Compound & Space group & System & Functional & Remark & Volume [Å³ per atom] & experiment \\
\hline
Nb3VC3Si & P3m1, no. 156 & -3% uniaxial strain along [1-100] & PBE & - & 11.9 & - \\
Rb2FBr & P4/mbm & +0.5% uniaxial strain along [100] & MACE-MPA-0 (machine-learned potential) & - & 32.6 & - \\
molybdenum platinum silicide MoPt2Si3 & Pmc2_1, no. 26 & - & PBE & - & 15.0 & volume = 14.57 Å³/atom (293 K, diffraction) \\
Ni6BSi2 & P-62m, no. 189 & +0.8% uniaxial strain along [0001] & PET-MAD-S 1.6 (machine-learned potential) & - & 10.0 & unstrained Ni6BSi2 (P-62m): volume = 10.38 Å³/atom (diffraction) \\
indium gallium oxide InGaO3 & R32, no. 155 & +1% biaxial strain in the (0001) plane & PBEsol & - & 11.3 & unstrained InGaO3 (P63/mmc): volume = 11.42 Å³/atom (diffraction) \\
wurtzite gallium antimonide & P6_3mc, no. 186 & - & PBEsol & - & 28.6 & - \\
trichromium silicide & Fm-3m, no. 225 & +3% biaxial strain in the (110) plane & MS2 & doubtful & 12.1 & unstrained Cr3Si (Pm-3n): volume = 11.81 Å³/atom (diffraction) \\
strontium scandium niobium oxide Sr2ScNbO6 & Amm2, no. 38 & +3% biaxial strain in the (010) plane & MACE-MPA-0 (machine-learned potential) & - & 14.5 & - \\
rock-salt NaBr & Fm-3m & - & PBEsol & - & 26.0 & volume = 26.65 Å³/atom (305 K, diffraction) \\
gallium aluminum nitride GaAl2N3 & P3m1, no. 156 & P3m1 order with 17% unlike pairs & LDA & - & 10.5 & - \\
AgLiTcCl6 & R3 & - & LDA & - & 19.9 & - \\
NbZrC & P3m1 & - & PBEsol & - & 15.1 & - \\
niobium tin sulfide NbSnS4 & P-6m2, no. 187 & - & r2SCAN+D3(BJ) & - & 21.0 & - \\
TiPtSi & F222 & - & revPBE & - & 15.5 & - \\
tantalum niobium vanadium nitride Ta3NbV2N6 & P321, no. 150 & +0.8% biaxial strain in the (0001) plane & PBEsol & - & 10.7 & - \\
magnesium silicon nitride & R-3m, no. 166 & - & PET-MAD-S 1.6 (machine-learned potential) & - & 8.4 & - \\
InAlO3 & Pm-3m & - & AM05 & - & 10.0 & - \\
magnesium niobate & P2_1/c, no. 14 & - & SevenNet-0+D3(BJ) (machine-learned potential) & - & 11.6 & MgNb2O6 (Pbcn): volume = 11.31 Å³/atom (diffraction) \\
ordered Zr0.5Ti0.5Se2 & P-4m2, no. 115 & at 0.5 GPa & PET-MAD-S 1.6 (machine-learned potential) & - & 23.1 & Zr0.5Ti0.5Se2 (P2/m) at ambient pressure: volume = 23.13 Å³/atom (diffraction) \\
indium monosulfide & P6_3/mmc, no. 194 & started as NiAs type & optB86b-vdW & - & 22.6 & InS (Pnnm): volume = 23.29 Å³/atom (diffraction) \\
ordered Hf0.25Zr0.75O2 & P-4m2, no. 115 & - & r2SCAN+rVV10 & - & 11.1 & - \\
CdGeAs4P2 & P-6m2, no. 187 & at 3 GPa & PET-OMat-S (machine-learned potential) & - & 19.0 & - \\
SrMnCoAs2 & I-4m2 & +0.8% biaxial strain in the (001) plane & MACE-MPA-0 (machine-learned potential) & - & 19.0 & - \\
Ti & Fm-3m & - & LDA & - & 16.1 & Ti (P63/mmc): volume = 17.64 Å³/atom (diffraction) \\
ordered Mg0.6Zn0.4Se & Immm, no. 71 & - & PBEsol & - & 19.5 & - \\
Mg2SiO4 & P-3m1 & started as P-3m1 & rigid-ion Morse (force field) & - & 10.8 & Mg2SiO4 (Pnma): volume = 10.37 Å³/atom (295 K, diffraction) \\
intermetallic Fe3PtNi8 & Pmmm, no. 47 & +3% biaxial strain in the (001) plane & PBEsol & - & 11.3 & - \\
ordered HgS0.5Te0.5 & P3m1, no. 156 & - & PW91 & - & 31.8 & - \\
PbGe3Se4 & Cm, no. 8 & - & PET-OMat-S (machine-learned potential) & - & 25.9 & - \\
thallium titanium sulfide TlTi5S8 & C2/m, no. 12 & -1.2% biaxial strain in the (001) plane & PBEsol & - & 17.6 & - \\
zirconium aluminum carbide Zr4Al3C6 & P6_3/mmc, no. 194 & at 5 GPa & r2SCAN & - & 12.1 & - \\
cobalt palladium boride Co3PdB2 & Fmm2, no. 42 & spins ferromagnetic & PBEsol & - & 9.2 & - \\